Computed values

Cr₄ZrHfN₆ (space group P3m1); GGA-PBE; average volume per atom 10 A^3/atom
WZ indium phosphide, +1.6% strain applied along the [1-100] axis; GGA-PBEsol; average volume per atom 26 A^3/atom [experiment: unstrained InP (F-43m): volume = 25.27 Å³/atom (diffraction)]
ZnSnS₂ (space group P4mm), under 2 GPa; r²SCAN+rVV10; average volume per atom 22 A^3/atom
NiPtMnFe (space group Pmmm); GGA-PBEsol; average volume per atom 12 A^3/atom
WSn3Se3Te5 (space group P3m1); rev-vdW-DF2; average volume per atom 27 A^3/atom
PtPdTe4 (space group P21/c), +1.2% uniaxial strain along [001]; PET-OMAD-S (machine-learned potential); average volume per atom 24 A^3/atom
zinc telluride (space group F-43m), -1% equibiaxial strain in (111); bond-order (force field); average volume per atom 27 A^3/atom [experiment: unstrained ZnTe (F-43m): volume = 28.08 Å³/atom (diffraction)]
CoNiGeSi (space group Pmm2); LAK; average volume per atom 12 A^3/atom